We ran r²SCAN on a two-dimensional structure of arsenolamprite (As) (number of layers: 3) and found that its E_vac − EF is 4.25 eV. In the lab, As (R-3m) shows a work function of 3.75 eV (flagged relatively uncertain, photoemission).

When a V(Hf)⁰ center in a sheet of HfTe2 (cell size N_atoms = 36) is calculated with LDA, the E_vac − EF is 5.41 eV.

We ran PBE on the (110) LiAg2Cd surface (Fm-3m) (film thickness 11.7 Å) and found that its E_vac − EF is 4.01 eV.

We ran PBEsol on the (100) CdAl2 surface (Immm) (film thickness 10.1 Å) and found that its E_vac − EF is 4.14 eV.

We ran PBEsol on the (0001) surface of Pt2Sn3 (P63/mmc) (6.5 Å film) and found that its E_vac − EF is 3.93 eV.

When the (100) tetragonal rutile VO2 surface (film thickness 11.5 Å) is calculated with PBE, the E_vac − EF is 5.82 eV. In experiments on VO2 (P21/c), the work function is 4.81 eV.

We ran PBEsol on the (11-20) HfNbCN surface (P-6m2) (film thickness 3.7 Å) and found that its E_vac − EF is 2.94 eV.

When a (100) film of TiCu (about 8 Å thick, with Co for the outermost Cu) is calculated with vdW-DF-cx, the E_vac − EF is 3.27 eV.

When a two-dimensional structure of BiTaS2Se2 (Cm) (number of layers: 2) is calculated with rSCAN (remark: doubtful), the E_vac − EF is 5.91 eV.

We ran PBEsol on a (10-10) slab of CV2 (roughly 10 Å in thickness, outermost V sites occupied by Ta) and found that its E_vac − EF is 3.83 eV.

We ran PBEsol on the (10-10) MnPdTe2 surface (P-3m1) (film thickness 10.7 Å) and found that its E_vac − EF is 4.82 eV.

When the (11-20) PdInSn surface (P3m1) (film thickness 3.4 Å) is calculated with revPBE, the E_vac − EF is 4.01 eV.

We ran PBEsol on the (100) IrPd2NiGe2 surface (P4/nmm) (film thickness 7.4 Å) and found that its E_vac − EF is 4.80 eV.

We ran PBEsol on the (010) FeNiB surface (Ima2) (film thickness 7.5 Å) and found that its E_vac − EF is 4.03 eV.

When the (001) surface of Nb2Mo3 (C2/m) (13.7 Å film) is calculated with optB88-vdW, the E_vac − EF is 4.00 eV.

When the (010) surface of LaAu (Cmcm) (17.0 Å film) is calculated with r²SCAN, the E_vac − EF is 2.73 eV.

When a two-dimensional structure of TaSnS4 (P2/m) (1 monolayer) is calculated with PBEsol, the E_vac − EF is 5.58 eV.

When a (11-20) slab of MoN (thickness ≈ 9 Å) is calculated with HSE06 (remark: doubtful: this k-mesh is coarse for a metal), the E_vac − EF is 4.36 eV.

When the (110) surface of FeCoPt2 (Pmmm) (8.7 Å film) is calculated with PBEsol, the E_vac − EF is 5.25 eV.

We ran PBEsol on a (001) film of PdAs2 (about 9 Å thick, with Sb for the outermost As) and found that its E_vac − EF is 4.66 eV.

We ran PBE on the (100) Ni2GeSi surface (Pmn21) (film thickness 6.7 Å) and found that its E_vac − EF is 4.74 eV.

When the (100) surface of tetragonal WSi2 (I4/mmm) (6.5 Å film) is calculated with PBE, the E_vac − EF is 4.94 eV. As measured, WSi2 (I4/mmm) has a work function of 4.7 eV (approximate mid-value of reported values).

We ran PBE on the (100) Li2AuNiO4 surface (I-4m2) (film thickness 8.6 Å) and found that its E_vac − EF is 5.04 eV.

We ran PBE on a (110) slab of ScAg (roughly 12 Å in thickness, outermost Sc sites occupied by Mg) and found that its E_vac − EF is 3.75 eV.

When the (110) surface of B2 RuTi (Pm-3m) (4.4 Å film) is calculated with PBE, the E_vac − EF is 4.39 eV.

When the (100) C11b NbSi2 surface (I4/mmm) (film thickness 8.2 Å) is calculated with r²SCAN, the E_vac − EF is 4.48 eV. As measured, NbSi2 (P6222) has a work function of 4.18 eV (298 K).

We ran r²SCAN on the (100) V2RuCoGe2 surface (Pmn21) (film thickness 3.8 Å) and found that its E_vac − EF is 4.65 eV.

When a (100) slab of AgIn (thickness ≈ 7 Å, indices referred to the ordered cell, Sn substituted for the outermost In) is calculated with rev-vdW-DF2 (remark: doubtful: this method may have relaxed the cell to another structure than the given one), the E_vac − EF is 4.14 eV.

When the (100) Nb3Ga2 surface (P4/mbm) (film thickness 6.9 Å) is calculated with PBEsol, the E_vac − EF is 4.26 eV.

When the (001) rock-salt YAs surface (Fm-3m) (film thickness 5.7 Å) is calculated with PBEsol, the E_vac − EF is 3.83 eV.

We ran r²SCAN on a two-dimensional structure of 3R graphite (C) (number of layers: 2) (remark: doubtful) and found that its E_vac − EF is 4.34 eV. Experiment gives C (graphene monolayer, P63/mmc) a work function of 4.65 eV (monolayer, ultraviolet photoemission spectroscopy).

When a sheet of Ta2SeS3 is calculated with PBEsol, the E_vac − EF is 5.80 eV.